Calculated properties

According to PBEsol, hexagonal C3Mo2Tc2 in P63/mmc has a V/N of 10.6 Å3/atom.
According to r2SCAN, rhombohedral Cu2Hf3Ir3Sb3Sc2Sn2 in R3m has an elastic shear modulus of 71 GPa and an elastic modulus of 182 GPa.
According to r²SCAN+rVV10, tetragonal Cs3OSb(111) in P-4m2 has a specific surface energy of 0.21 J m-2.
According to r2SCAN, ScIn5Al6O18 in Cm has a net magnetization of 0.00 μB/atom.
According to HSE06, cubic ordered ZnSe0.25S0.75 in P-43m has a calculated minimum direct band gap of 3.08 eV and a calculated band-gap energy (incl. SOC) of 3.02 eV.
According to r²SCAN+D4, orthorhombic C6LaSi(001) in Pmmn has a specific surface energy of 0.22 J m-2.
At the r²SCAN+U+rVV10 level, Rb2TiF6 in P-3m1 shows a net magnetization of 0.00 μB/atom.
According to r²SCAN+rVV10, orthorhombic As4Sc5Se in Immm has a V/N of 20.3 Å3/atom.
At the r2SCAN level, CuBe3AlO5 in P63mc shows a density ρ of 4.10 g cm⁻³, a decomposition energy (negative if stable) of 5 meV/atom and an atomization energy per atom of 6.01 eV/atom.
According to PBEsol, RbZn4SbTe3O16 in P2/m has a net magnetization of 0.00 μB/atom.
At the HSE06 level, monoclinic Gd(C2H3O2)2(HCO2)·2H2O in P21/m shows a calculated minimum direct band gap of 6.89 eV.
At the r²SCAN+U level, triclinic AuCa2Cu6O24Pt7 in P-1 shows a formation energy per atom of -0.97 eV/atom.
According to r²SCAN+rVV10, trigonal Co2MnNb2NiO9 in P-3 has a V/N of 10.7 Å3/atom.
At the r2SCAN level, orthorhombic O5SSi in P212121 shows a V/N of 10.7 Å3/atom.
According to r2SCAN, monoclinic CsO6Ti3 in Cm has a V/N of 16.5 Å3/atom.
According to r2SCAN, hcp technetium (spin-unpolarized) has a formation energy per atom of 0.00 eV/atom.
At the r2SCAN level, tetragonal Ca3Ga2O12Te2 in I41/acd shows a bulk modulus B_0 of 97 GPa.
At the r²SCAN+rVV10 level, tetragonal AgAlMg2Se4 in I-42m shows a formation energy per atom of -1.08 eV/atom.
According to PBEsol, orthorhombic N4O4Si5(010) in Pmc21 has a specific surface energy of 1.69 J m-2.
According to r2SCAN, hexagonal Ga2Ni3Zn in P6/mmm has a bulk modulus B_0 of 141 GPa.
According to r2SCAN, hexagonal CCaNi3Zn in P6/mmm has a net magnetization of 0.00 μB/atom.
At the r2SCAN level, orthorhombic Al6Fe5 in Immm shows a root-mean-square Fermi speed ⟨v_F²⟩^(1/2) of 2.54 10⁵ m/s, a Drude plasma frequency for E ∥ a of 2.84 eV, an intraband plasma frequency for b-axis polarisation of 1.61 eV and a plasma frequency along the c axis of 1.95 eV.
According to r2SCAN, AlSi12C12NH in P-3m1 has a density ρ of 3.10 g cm⁻³, a decomposition energy (negative if stable) of 26 meV/atom and an atomization energy per atom of 6.22 eV/atom.
In the lab, FePt (P4/mmm) shows a formation enthalpy of -45.9 kJ/mol (give or take 0.02). At the r2SCAN level, fct iron platinum shows a formation energy per atom of -0.34 eV/atom.
According to r²SCAN+rVV10, the (0001) face of trigonal HfTe2 (hafnium(IV) telluride) in P-3c1 has a work function of 4.86 eV.
According to PBE0, alpha-lithium aluminium oxide has a net magnetization of 0.00 μB/atom.
At the the study of a defect (r²SCAN, against HSE06's band edges) level, Cu_i in cubic SiO2 (silicon(IV) oxide) in Pm-3m shows an E_f(defect) at E_F = (E_V + E_C)/2 for the most favorable chemical potentials of 3.85 eV and an interstitial incorporation energy of copper from its elemental phase, with the Fermi level at the centre of the band gap of 3.85 eV.
At the HSE06, of the electrons alone, at long wavelengths level, monoclinic HfO5Y2 in C2/c shows an optical birefringence of 0.071 and an optical refractive index of 1.926.
At the HSE06+D3 level, monoclinic F4Hg2O3S in P21/c shows a net magnetization of 0.00 μB/atom.
According to r2SCAN, orthorhombic Cr2O8Zr in Pmn21 has a bulk modulus B_0 of 28 GPa.
At the r2SCAN level, MnGaO3 in C2/m shows a density ρ of 5.21 g cm⁻³, a decomposition energy (negative if stable) of 35 meV/atom and an atomization energy per atom of 4.96 eV/atom.
At the r2SCAN level, cubic Hf3NRe2(210) in P4132 shows a work function of 3.56 eV.